{"compound": "GdSI", "space_group": "Pmmn, no. 59", "method": "r2SCAN+D3", "atomic volume [Å^3/atom]": 35.1}
{"compound": "Hf2SnS6", "space_group": "P-3m1", "method": "DFT-HSE06", "calculated bandgap energy [eV]": 1.88}
{"compound": "chalcopyrite LiGaTe2", "space_group": "I-42d", "method": "DFT-r2SCAN", "crystal density [g/cm³]": 4.58, "signed distance to the hull of all other phases (positive above) [meV per atom]": -30, "cohesive energy Ec [eV atom⁻¹]": 2.98}
{"compound": "stannite-type Cu₂HgSiTe₄", "method": "r2SCAN+rVV10", "net magnetization [μ_B/atom]": 0.00}
{"compound": "AgPbAuO₂ (silver lead gold oxide)", "space_group": "C2/c, no. 15", "method": "r2SCAN+rVV10", "crystal density [g/cm³]": 10.55, "cohesive energy Ec [eV atom⁻¹]": 3.77}
{"compound": "Mn₂(OH)₃I", "space_group": "P2₁/m, no. 11", "method": "r2SCAN+rVV10", "maximum local moment m_max [μ_B]": 4.19, "saturation magnetization [T]": 0.00, "energy by which FM order is favored over the best competing order [meV per magnetic atom]": -23}
{"compound": "Cs₃AuPbGe₃ (cesium gold lead germanide)", "space_group": "Pmm2, no. 25", "method": "r2SCAN+rVV10", "G [GPa]": 9, "Young modulus [GPa]": 23}
{"compound": "SrSc₂F₈ (strontium scandium fluoride)", "space_group": "C2/m, no. 12", "method": "DFT-r2SCAN", "net magnetization [μ_B/atom]": 0.00}
{"compound": "LiScSnO₄ (lithium scandium tin oxide)", "space_group": "Imma, no. 74", "method": "DFT-r2SCAN", "net magnetization [μ_B/atom]": 0.00}
{"compound": "MnFeB (manganese iron boride)", "space_group": "Fmmm, no. 69", "system": "no spin", "method": "DFT-r2SCAN", "bulk modulus K [GPa]": 344}
{"compound": "Li8Sb2O9", "space_group": "P-1", "method": "DFT-r2SCAN", "atomic volume [Å^3/atom]": 9.6}
{"compound": "Pt₅SbTe₃Se", "space_group": "R3m, no. 160", "method": "a Pourbaix diagram (r2SCAN, with tabulated energies of ions and oxides)", "fraction of atoms, not counting oxygen and hydrogen, that pass into solution or the gas phase at pH 1 and a potential of 0.8 V [%]": 40, "volume ratio of oxygen-containing solid products to the parent phase at pH 1 and 0.8 V": 0.2, "ΔG_pbx (pH 1, 0.8 V) [eV atom⁻¹]": 0.42}